First-principles data

(1 1 0) AgSn surface (I4/m, tetragonal), d_slab = 7.5 Å by r²SCAN -> mean nearest-neighbour distance 2.888 Å, vertical distance between the film's topmost and bottommost nuclei 6.376 Å, min. internuclear distance 2.848 Å
(1 1 0) Hf2Nb2Zn surface (I4/mmm, tetragonal), d_slab = 4.7 Å by HSEsol -> mean density of states in a window of roughly ±0.2 eV centred on E_F 0.691 states/eV per atom
avogadrite (KBF4) by r²SCAN -> volume per atom 13 Å3/atom [experiment: volume 13.90 Å³/atom (diffraction)]
(1 1 0) BaAg3Sb2 surface (C2/m, monoclinic), d_slab = 8.8 Å by r²SCAN -> work function 3.5 eV
Ru3CuAl4 (Pmmm, orthorhombic) by PBEsol -> mean density of states in a window of roughly ±0.4 eV centred on E_F 0.331 states/eV per atom
(1 1 0) Hf4MoPd3 surface (P4/mmm, tetragonal), d_slab = 6.9 Å by HSE12s (remark: doubtful) -> mean density of states in a window of roughly ±0.2 eV centred on E_F 0.779 states/eV per atom
La2Ru3RhGe4 (P-4m2, tetragonal), La(i)⁰, 30 atoms per supercell, pure elements as reference by PBEsol -> defect formation energy 5.1 eV
MgZnSe2 (Pmn21), (100) surface, 6.1 Å film by vdW-DF-cx -> VBM depth below vacuum 5.8 eV
CuGa2AsTe2 (I-4m2), (100) surface, 8.3 Å film by MS0 (remark: doubtful: it includes the strain energy of another functional's geometry) -> specific surface energy 0.5 J m-2
Rh2CoSe6 (C2/m) by PBEsol -> Debye temperature Θ_D from the average sound velocity 350.1 K
La6CN2O3 (C2/m, monoclinic), V(La)⁰ (next to 3 N and 3 O), 36-atom simulation cell by r²SCAN -> mean density of states in a window of roughly ±0.4 eV centred on E_F 0.195 states/eV per atom
CaCu2SiSe4 (I222, orthorhombic) by PBEsol -> volume per atom 21 Å3/atom
diaboleite (H4Pb2CuO4Cl2) by PBEsol (remark: doubtful) -> calculated largest gap near E_F 0.965 eV
(1 0 0) Sc4SiPS2 surface (I-4m2, tetragonal), d_slab = 7.9 Å by r²SCAN -> work function 3.6 eV
USi3 (Pm-3m), Lu substituting for U, 1 in 8 by HSE06 -> mean density of states in a window of roughly ±0.4 eV centred on E_F 0.461 states/eV per atom
La3In4Ge (I4/mcm), neutral Ge vacancy, 32-atom cell by r²SCAN -> mean density of states in a window of roughly ±0.4 eV centred on E_F 0.586 states/eV per atom